Compound	Symmetry	System	experiment	Functional	Remark	Atomic volume [A^3/atom]
Au3 Ca1 Mg2	P4/mmm	-	-	DFT-PBEsol	-	19.1
Ir5 Ru1	P4/mmm	-	-	DFT-PBEsol	-	13.9
Na3 S2 Se2 Ta1	Fmm2	-	-	r2SCAN+D3(BJ)-ATM	-	29.4
Cu2 Ni1 O4 Si1	P2/m	-	-	MACE-MPA-0 (machine-learned potential)	-	10.5
Al3 Zn1 Zr2	R3̄m	-	-	HISS	-	17.2
N2 Ti1 V1 W2	Imm2	-	-	DFT-r2SCAN	-	11.5
Cd4 Pd1 Y1	F4̄3m	-	-	DFT-PBEsol	doubtful: two programs disagree under PBEsol	20.5
Al1 In2 N5 Y2	R3̄m	-	-	DFT-r2SCAN	-	12.5
BaCaSn2O6	Imm2	-	-	DFT-r2SCAN	-	13.4
ordered Si₀.₂₅Ge₀.₇₅O₂	P4̄	-	-	DFT (LDA)	-	14.3
AgTeF6	Fm-3m	-	-	DFT-HSE06	-	20.8
F6 K1 Os1	R3̄m	-	F6 K1 Os1 (R-3): volume = 15.14 Å³/atom (diffraction)	DFT (LDA)	-	13.5
BaAg2HfS4	I222	-	-	rev-vdW-DF2	-	24.9
Ag1 F6 Fr2 Ga1	Fm3̄m	+1.5% (111) biaxial strain	-	HSE03	-	18.6
Co1 Pt2 Sn1	P4/mmm	-	-	r2SCAN+rVV10	not the ground state	15.3
Sc2GeSi2	P4/mbm	-	-	DFT-PBEsol	-	17.4
MgInAlTe4	I-4	-	-	DFT-r2SCAN	-	34.8
C2 Ti1 V1	P6₃/mmc	-	-	BLYP	-	9.9
As3 Ga3 In2 P2	Imm2	-2% (001) biaxial strain	-	DFT-PBEsol	-	23.2
Li1 Na2 S1 Se3 Ta1	Cm	-	-	DFT-PBEsol	-	38.2
S1 Se1 Sn4 Te2	R3̄m	at 1.5 GPa	-	DFT (LDA)	-	26.6
Ag1 Rh2 Zn3	P4/mmm	-	-	DFT-HSE06	-	14.2
As6 C6 Fe1 Mn2	P3̄1m	-	-	DFT-PBEsol	-	19.5
Hf4TiS6Se4	P3m1	-0.5% uniaxial strain along [1-100]	-	rVV10	-	23.3